VNi2 (No. 63) by r2SCAN -> V/N 11.2 Å³ per atom [expt.: VNi2 (Immm): volume = 11.57 Å³/atom (diffraction)]
MgNi2RhB (No. 123) by r2SCAN -> V/N 11.9 Å³ per atom
BaU2N4 (No. 227) by r2SCAN -> V/N 18.3 Å³ per atom
NiPt2S4 (No. 227) by r2SCAN -> V/N 16.8 Å³ per atom
Ba2MgIn4Al3 (No. 115) by r2SCAN -> V/N 27.2 Å³ per atom
Ag3CdF6 (No. 14) by r2SCAN -> V/N 14.8 Å³ per atom
GaPaS4 (No. 141) by r2SCAN -> V/N 24.1 Å³ per atom
Cr2MoSiO6 (No. 1) by r2SCAN+U -> V/N 10.0 Å³ per atom
Au4InSnBi2 (No. 74) by r2SCAN -> V/N 24.1 Å³ per atom
Lu4Rh7Ge6 (No. 229) by r2SCAN -> V/N 16.6 Å³ per atom [expt.: volume = 16.48 Å³/atom (diffraction)]
Zr2Nb2Pd (No. 139) by r2SCAN -> V/N 19.1 Å³ per atom
LaPt3Si2 (No. 12) by r2SCAN -> V/N 18.1 Å³ per atom
Y2Pd (No. 62) by r2SCAN -> V/N 25.5 Å³ per atom
ZnMo2O4 (No. 1) by r2SCAN+U -> V/N 11.9 Å³ per atom
KAgMgBr4 (P21/m) by r2SCAN+rVV10 -> V/N 29.7 Å³ per atom
Rb3PrNd2Te6 (No. 12) by r2SCAN+rVV10 -> V/N 39.0 Å³ per atom